Computed values

Ge2HfN4 (Pm), +1.5% biaxial strain in the (010) plane | PET-OMAD-S (machine-learned potential) | volume: 14.0 Å³/atom
PtPdSe2S2, two-dimensional (2D) nanosheet, uniaxial strain of +0.5% parallel to the shortest primitive vector | GGA-PBE (remark: doubtful) | ionization potential: 5.70 eV
Fe2CoNi (Pmma), biaxially strained by +2% in the (010) plane | MEAM (force field) (remark: doubtful: it relaxed to a cell whose proportions differ from the given one's by over 8%) | energy relative to the unstrained cell: 6.855 meV/atom | mean in-plane stress, positive in tension: 4.303 GPa
hcp Ti, biaxially strained by +2.4% in the (0001) plane | GGA-PBE | density of states within about 0.2 eV of the Fermi level: 1.107 states/eV per atom | energy relative to the unstrained cell: 9.190 meV/atom | mean in-plane stress, positive in tension: 4.499 GPa
CdHg2S3 (Cm), biaxially strained by -1% in the (100) plane | PET-MAD-S 1.6+D3(BJ) (machine-learned potential) | volume: 25.2 Å³/atom
Ni3PtSeTe3 (P3m1) | SevenNet-0 (machine-learned potential) | lowest optical phonon at the zone centre (negative if imaginary): -32.59 cm⁻¹
ordered Ba0.5Sr1.5VO4 (Cm) | PBE+U | magnetic moment: 0.00 μB/atom
ordered NiSi0.5Ge0.5 (P4/mmm) | r²SCAN (remark: doubtful) | mean Fermi velocity: 5.756 10⁵ m/s
CaMgHf2P4 (P4/mmm), +4.5% shear strain between [110] and [001] | PET-OMat-S (machine-learned potential) | energy relative to the unstrained cell: 5.580 meV/atom | shear stress: 2.072 GPa
WTeSO9 (P3m1) | PET-MAD-S 1.6 (machine-learned potential) | volume: 11.8 Å³/atom
K2VSi2O7 (C2/c) | PBE+U | formation energy: -2.80 eV/atom
HfZrS4 (P-3m1), +1.6% biaxial strain in the (0001) plane | DFT-LDA | energy relative to the unstrained cell: 5.459 meV/atom | mean in-plane stress, positive in tension: 2.626 GPa
HfTa2C3 (Immm), biaxially strained by -1% in the (001) plane | PW91 | density of states within about 0.2 eV of the Fermi level: 0.281 states/eV per atom | energy relative to the unstrained cell: 4.873 meV/atom | mean in-plane stress, positive in tension: -6.746 GPa
CuAuClI (Pmm2) | PBE+D3(BJ) | volume: 26.0 Å³/atom
K2AgNiF6 (Fm-3m) | r²SCAN | magnetic moment: 0.10 μB/atom
TiSnO4 (Pnc2) | GGA-PBE | longest distance from O to its first shell of neighbours: 2.236 Å
Mg3SiGe2N6 (P31c) | PBE+D3(BJ) | hole mass (harmonic mean over directions): 0.873 m_e
GaSe (I4/mcm), ε_[110] = -1.2%, uniaxial | r²SCAN | mean transverse strain: 0.259 %
W5Mo2 (C2/m) | MACE-MPA-0 (machine-learned potential) | volume: 15.9 Å³/atom
PbHgSeTe (R3m) | HSE03 | calculated band gap: 0.00 eV
InN | PET-OMat-S (machine-learned potential) | shear modulus (Hill average): 56.74 GPa | Young's modulus (Hill average): 146.8 GPa | elastic constant C11: 199.0 GPa | elastic constant C12: 83.19 GPa | elastic constant C13: 76.11 GPa | elastic constant C33: 200.3 GPa [measured: C12 = 104 GPa (298 K); InN (P63mc): C11 = 225 GPa (film, grazing-incidence inelastic x-ray scattering), C13 = 108 GPa (film, grazing-incidence inelastic x-ray scattering), C33 = 265 GPa (film, grazing-incidence inelastic x-ray scattering)]
Sn2SSe (C2/m) | MACE-MPA-0 (machine-learned potential) | volume: 26.4 Å³/atom
BC2N (P2221), +2% uniaxial strain along [001], other dimensions held | GGA-PBEsol | calculated smallest direct gap: 2.117 eV
In5Sb4Bi (Imm2), biaxially strained by +0.75% in the (001) plane | GGA-PBEsol | energy relative to the unstrained cell: 0.603 meV/atom | mean in-plane stress, positive in tension: 0.383 GPa
BaPbO3 (Pm-3m), on the lattice of BaMoO3 | HSE | calculated band gap: 0.76 eV
zinc blende Sn0.5Ge0.5 | GFN1-xTB (tight binding) | volume: 28.3 Å³/atom
AgCu2Sn (Fm-3m) | GGA-PBE (remark: without LO-TO splitting) | highest zone-center phonon: 149 cm-1
InGaAlSb3 (Imm2) | DFT-LDA | volume: 29.9 Å³/atom
Al3P2As (P3m1), -1% uniaxial strain along [0001] | GW (G0W0 from PBE) | calculated smallest direct gap: 3.101 eV
Cu2Te (I4_1/amd) | GGA-PBE (remark: doubtful) | lattice constant a: 7.469 Å | lattice constant c: 4.489 Å
Re3Mn3In2C2 (P-4m2), -3% biaxial strain in the (001) plane | GGA-PBEsol (remark: not the ground state) | density of states within about 0.2 eV of the Fermi level: 0.813 states/eV per atom | spin polarisation near the Fermi level: -3.57 % | largest spin moment on one atom: 1.730 μB | energy relative to the unstrained cell: 41.52 meV/atom | mean in-plane stress, positive in tension: -17.76 GPa
Cr3Ge2 (P-6m2) | PET-OMat-S (machine-learned potential) | volume: 14.2 Å³/atom